crystal	space group	case	experimental value	theory	result
tetragonal WSc2O6	P42/mnm	-	-	DFT (r2SCAN)	V/N 12 Å³ per atom
orthorhombic In4RhBa	Pmma	-	-	DFT (r2SCAN)	total magnetic moment per atom 0.0 μB per atom
V2B	I4/mcm	-	-	DFT (r2SCAN)	shear elastic modulus 208 GPa; Young's modulus E 490 GPa
tetragonal CaRbSb	P4/nmm	-	-	Boltzmann equation in r2SCAN	off-diagonal fraction κOD/κL at 300 K (BTE, r2SCAN) 4.02 %; lattice thermal conductivity anisotropy ratio κ_max/κ_min at 300 K (BTE, r2SCAN) 1.82; smallest principal value of the lattice thermal conductivity tensor at 300 K calculated with the r²SCAN functional 0.93 W/m·K; average frequency-normalised phonon linewidth at 300 K (Boltzmann transport, r2SCAN) 3.00 %; directionally averaged lattice thermal conductivity κL at 300 K from the r2SCAN phonon BTE 1.44 W/m·K
monoclinic Mo5Fe3N8	C2/m	-	-	DFT (r2SCAN)	V/N 10 Å³ per atom
triclinic CaSi2O5	P-1	-	-	Boltzmann equation in r2SCAN	off-diagonal fraction κOD/κL at 300 K (BTE, r2SCAN) 11.00 %; lattice thermal conductivity anisotropy ratio κ_max/κ_min at 300 K (BTE, r2SCAN) 2.10; minimum over directions of the lattice thermal conductivity κl at 300 K from r2SCAN Boltzmann transport 4.20 W/m·K; average frequency-normalised phonon linewidth at 300 K (Boltzmann transport, r2SCAN) 1.30 %; r2SCAN direction-averaged lattice thermal conductivity κL at 300 K 6.7 W/m·K
BaAl2Ti2O8	P-3	-	-	DFT (r2SCAN)	aa component of the lattice thermal conductivity tensor at 300 K (BTE with r2SCAN force constants) 4.36 W/m·K; lattice thermal conductivity along the b axis at 300 K (BTE, r2SCAN) 4.36 W/m·K; κL along c at 300 K (r2SCAN-BTE) 2.41 W/m·K; r2SCAN BTE mean free path Λ50 at 50% thermal conductivity accumulation at 300 K 8.5 nm; r2SCAN-BTE orientationally averaged lattice thermal conductivity at 300 K in the isotopically pure limit 3.72 W/m·K; four-phonon scattering fraction for heat-carrying modes at 300 K from the Boltzmann transport equation with r2SCAN 10.1 %
monoclinic Ag2GeS3	P21/c	-	Ag2GeS3 (Cmc21): band gap 1.98 eV (optical absorption edge)	DFT (r2SCAN)	calculated band gap 1.3 eV
(010)-oriented orthorhombic Cd3Ni2Ho2 surface	Cmmm	without spin polarization	-	DFT (r2SCAN)	vacuum work function 3.6 eV
Pb2TeSe	R-3m	-	-	r2SCAN+rVV10	total magnetic moment per atom 0.0 μB per atom
tetragonal IrRh8	I4/mmm	-	-	DFT (r2SCAN)	crystallographic density Dx 13.60 g/cc; energy above the lowest-energy combination of other phases 0 meV per atom; cohesive energy 5.61 eV/atom; Fermi-level density of states 1.11 per eV per atom
orthorhombic ZnSc2Y	Pnma	-	-	DFT (r2SCAN)	K0 53 GPa
orthorhombic Nb2Sc5C7	Cmmm	-	-	DFT (PBEsol)	K0 159 GPa
rhombohedral RuNd6O12	R-3	-	-	DFT (r2SCAN)	heat of formation -3.1 eV/atom
monoclinic Cu2SiS3	Cc	-	density 3.63 g/cm³ (low-temperature)	DFT (r2SCAN)	crystallographic density Dx 3.99 g/cc; energy above the lowest-energy combination of other phases 6 meV per atom; cohesive energy 4.10 eV/atom
cubic Mn23Ho6	Fm-3m	-	-	DFT (r2SCAN)	shear elastic modulus 62 GPa; Young's modulus E 142 GPa
orthorhombic TiSc2O5	Amm2	-	-	DFT (r2SCAN)	max. k_t² 0.8 %; maximum longitudinal piezoelectric strain coefficient 3.5 pC/N; maximum longitudinal piezoelectric stress coefficient 0.56 C m⁻²; largest transverse piezoelectric stress coefficient e31,f of a film clamped in plane 0.61 C m⁻²; g33,max 21.5 mV m/N; (e31,f²/ε)_max 2.8 GPa
tetragonal ZnHo2Sb4	P-4m2	-	-	DFT (r2SCAN)	shear elastic modulus 32 GPa; Young's modulus E 83 GPa
Sr3GeO5	I4cm	-	-	hybrid DFT (HSE06)	calculated minimum direct energy gap 4.43 eV
orthorhombic Cu2SiSeS2	Imm2	-	-	DFT (r2SCAN)	total magnetic moment per atom 0.0 μB per atom
hexagonal RuTc	P-6m2	-	-	DFT (r2SCAN)	total magnetic moment per atom 0.0 μB per atom
β-NaVO3	Pnma	-	-	HSE06, without spin-orbit coupling	calculated absorber energy bandgap (Eg) in the photodiode 4.65 eV
V2O3(OH)2	C2/m	-	-	r2SCAN+rVV10	maximum on-site magnetic moment 0.78 μB; Js 0.28 T; energy change from FM to the most stable non-FM ordering 2 meV per magnetic atom
MgPdAl	Imma	-	-	r2SCAN+rVV10	crystallographic density Dx 5.32 g/cc; energy above the lowest-energy combination of other phases 18 meV per atom; cohesive energy 3.97 eV/atom; Fermi-level density of states 0.28 per eV per atom